Calculated properties

formula, space group, system, theory, remark, result, experimental value
RP-structured Ba3Ti2O7, -, "(001) film at -2% biaxial strain, space group I4/mmm, the ideal Ruddlesden-Popper cell's axes a ≤ b", LDA, not checked against measurements, a-axis lattice constant 3.868 Å; b 3.868 Å; c 21.274 Å; unit-cell volume per formula unit (V/Z) 159.16 Å^3; mean octahedron–anion–octahedron bond angle 179.5 deg, -
"wz-AlN:Zn,Hf with 16.7% Zn and 16.7% Hf as percentages of all cation sites", -, "(0001) film at +3% biaxial strain, one quasi-random Al32Zn8Hf8N48 cell", PBEsol, not checked against measurements, a-axis lattice constant 3.315 Å; lattice parameter c 4.886 Å, -
rutile-phase TiO2 doped substitutionally with 1 Dy in place of Ti and interstitially with 1 H per 8 formula units, -, "lowest arrangement found, stress-free, space group P1, the ideal rutile cell's axes a ≤ b", LDA, not checked against measurements, "a-axis lattice constant 4.560 Å; b 4.713 Å; c 2.996 Å; unit-cell volume per formula unit (V/Z) 32.16 Å^3; max(abs(α − 90°), abs(β − 90°), abs(γ − 90°)) 2.6 deg", -
CaPd2Al3, P6/mmm, -, r2SCAN, -, cell parameter a 9.362 Å; c 4.237 Å, "a = 9.363, c = 4.24 Å (293 K, diffraction)"
8-formula-unit anatase TiO2 cell containing 1 substitutional B_Ti and 1 interstitial H_i, -, "lowest arrangement found, stress-free, space group P1, the ideal anatase cell's axes a ≤ b", LDA, not checked against measurements, "a-axis lattice constant 3.734 Å; b 3.740 Å; c 9.451 Å; unit-cell volume per formula unit (V/Z) 32.97 Å^3; max(abs(α − 90°), abs(β − 90°), abs(γ − 90°)) 1.6 deg", -
the 180° domain wall on (21-30) in wurtzite Al0.500Ga0.500N, -, "an IDB* with a kink every 2½ cells, whose step moves those kinks, one random arrangement of 216 sites", r2SCAN+rVV10, -, single-domain lattice parameter a 3.138 Å; single-domain lattice parameter c 5.083 Å, -
TiO2 in the rutile structure with Sn occupying 1 of the Ti sites in 8 formula units, -, "(001) film at -2% biaxial strain, space group Immm, the ideal rutile cell's axes a ≤ b", r2SCAN+rVV10, not checked against measurements; functionals give different space groups, "a-axis lattice constant 4.518 Å; b 4.518 Å; c 3.024 Å; unit-cell volume per formula unit (V/Z) 30.86 Å^3; max(abs(α − 90°), abs(β − 90°), abs(γ − 90°)) 0.1 deg", -
"vacancy-compensated Y-doped Pca2₁ ZrO2, Y on 6.25% of cation sites and vacancies on 1.56% of O sites", -, "(001) film at +2% biaxial strain, one quasi-random Zr30Y2O63 cell", r2SCAN+rVV10, not checked against measurements, a-axis lattice constant 5.386 Å; lattice parameter b 5.178 Å; lattice parameter c 5.052 Å, -